First-principles data

Formula & Symmetry & Case & Method & Result & expt. \\
\hline
HfZr$_{2}$AlN$_{4}$ & Pmm2 & - & DFT-r2SCAN & density 8.275 g cm⁻³; average distance from each atom to its closest neighbor 2.161 angstrom; unit-cell edge length a 3.105 angstrom; length of lattice vector b 4.478 angstrom; unit-cell edge length c 6.409 angstrom; ⟨d⟩ from the Al site to its 6 NNs 2.129 angstrom & - \\
AgAuSn$_{2}$ & P-3m1 & on the lattice of AgCuSn2 & PW91 & density of states within about 0.2 eV of the Fermi energy 0.337 states/eV per atom; average band velocity magnitude at E$_{F}$ 10.85 10⁵ m/s & - \\
ZrGeO$_{4}$ & P2$_{1}$/c & - & DFT-PBEsol & volume 11.0 Å^3/atom & ZrGeO4 (I41/a): volume = 10.41 Å³/atom (diffraction) \\
In2GaAlSe6 & P-6m2 & - & DFT-PBE & density 5.239 g cm⁻³; average distance from each atom to its closest neighbor 2.602 angstrom; unit-cell edge length a 4.231 angstrom; unit-cell edge length c 16.36 angstrom; average distance from the Se site to its first coordination shell 2.639 angstrom & - \\
HfPtS$_{2}$Se$_{2}$ & P2/m & - & rev-vdW-DF2 & electron band mass 0.42 m0 & - \\
Mg$_{2}$SSe & P3m1 & - & DFT-r2SCAN & heat of formation -1.57 eV per atom & - \\
HfZrGe$_{2}$O$_{8}$ & I-4 & on the lattice of HfZrSi2O8 & DFT-PBE & average distance from each atom to its closest neighbor 1.819 angstrom; ⟨d⟩ from the Ge site to its 4 NNs 1.763 angstrom & - \\
hcp Ir & P6$_{3}$/mmc & +2% biaxial strain in the (0001) plane, other dimensions held & MEAM (force field) & strain-induced change in total energy 30.54 meV/atom; average in-plane stress (tensile positive) 16.25 GPa & - \\
Co$_{3}$Sn$_{2}$ & R-3m & +4.5% biaxial strain in the (0001) plane & SevenNet-0 (machine-learned potential) & volume 16.2 Å^3/atom & - \\
SrAg$_{2}$Al$_{2}$ & I4/mmm & on the lattice of SrAg2Sn2 & DFT-PBEsol & density of states within about 0.2 eV of the Fermi energy 0.587 states/eV per atom & - \\
Ti$_{4}$CrC$_{5}$ & R-3m & -1.5% biaxial strain in the (0001) plane, other dimensions held & MACE-MPA-0 (machine-learned potential) & strain-induced change in total energy 9.486 meV/atom; average in-plane stress (tensile positive) -10.82 GPa & - \\
SbGaB$_{2}$N$_{4}$ & Amm2 & - & DFT-PBEsol & volume 9.8 Å^3/atom & - \\
Na3LiZn2S4 & Imm2 & - & DFT-PBEsol & unit-cell edge length a 3.880 angstrom; length of lattice vector b 8.443 angstrom; unit-cell edge length c 11.86 angstrom; density 2.863 g cm⁻³; average distance from each atom to its closest neighbor 2.465 angstrom; minimum first-shell distance around Na 2.517 angstrom & - \\
LiBO$_{2}$ & I-42d & - & DFT-PBEsol & lowest zone-center optical phonon frequency (negative if imaginary) 305.0 cm^-1; one-third of the trace of the high-frequency dielectric tensor 2.968; zero-frequency electronic refractive index (directional average) 1.723; optical birefringence (extraordinary minus ordinary) 0.021 & - \\
SnSiP$_{2}$ & R3m & - & rev-vdW-DF2 & density 3.378 g cm⁻³; average distance from each atom to its closest neighbor 2.340 angstrom; unit-cell edge length a 3.701 angstrom; unit-cell edge length c 25.94 angstrom; ⟨d⟩ from the Sn site to its 3 NNs 2.568 angstrom & - \\
rhombohedral Sb & - & -1.5% uniaxial strain along [1-100] & SevenNet-l3i5 (machine-learned potential) & volume 32.0 Å^3/atom & unstrained Sb (R-3m): volume = 29.96 Å³/atom (4 K, diffraction) \\